Simulation summary

SnGe (I-4m2), -0.5% biaxial strain in the (110) plane by DFT (PBE) -> (110) out-of-plane strain 0.278 %
indium oxide (#167), external pressure of 15 GPa by DFT (PBEsol) -> volume per atom 12 A^3/atom; vs observed: In2O3 (R-3c) at ambient pressure: volume = 12.61 Å³/atom (diffraction)
elpasolite cesium sodium indium chloride, under biaxial strain of -0.8% in the (001) plane by DFT (PBEsol) -> conduction-band effective mass 0.42 mₑ
CdO6Sn2Zn (#146), +1.5% axial strain in the [0001] direction by DFT (PBEsol) -> lattice constant a 5.381 angstrom, lattice parameter c 14.59 angstrom, ρ_calc 6.960 g/cm³, mean nearest-neighbor separation 2.063 angstrom, minimum distance from Zn to its nearest neighbors 2.054 angstrom, maximum distance from Zn to its first-shell neighbors 2.305 angstrom
In4GaSb3N2 (Imm2) by DFT (PBEsol) -> volume per atom 24 A^3/atom
Ge11Si (#8) by PET-OMAD-S (machine-learned potential) -> K0 66 GPa
RbFe2S3 (Cmcm), -0.8% uniaxial strain along [100] by r2SCAN meta-GGA -> D(E) averaged from about 0.4 eV below to about 0.4 eV above EF 0.571 states/eV per atom, electron spin polarization in an energy window around EF 45.46 %, maximum local spin moment 2.274 μB
AsO7VZn2 (#8) by PBE+U -> computed band gap 2.8 eV
Ni3PtSi4 (#6), under biaxial strain of +1.2% in the (010) plane by GFN1-xTB (tight binding) (remark: doubtful: it relaxed to a cell whose proportions differ from the given one's by over 8%) -> strain-induced change in total energy 1.103 meV/atom, average in-plane stress (tensile positive) 0.976 GPa
Al4GaIn3O12 (#146) by DFT (PBEsol) -> lattice constant a 5.082 angstrom, lattice parameter c 26.70 angstrom, ρ_calc 5.958 g/cm³, mean nearest-neighbor separation 1.922 angstrom, minimum distance from O to its nearest neighbors 1.872 angstrom, maximum distance from O to its first-shell neighbors 2.262 angstrom
VSeTe, sheet by DFT-LDA -> net magnetic moment μ 0.3 Bohr magnetons per atom
O6Sr2TiZr (#87) by r2SCAN meta-GGA (remark: doubtful: it includes the strain energy of another functional's geometry) -> formation enthalpy -3.6 eV/atom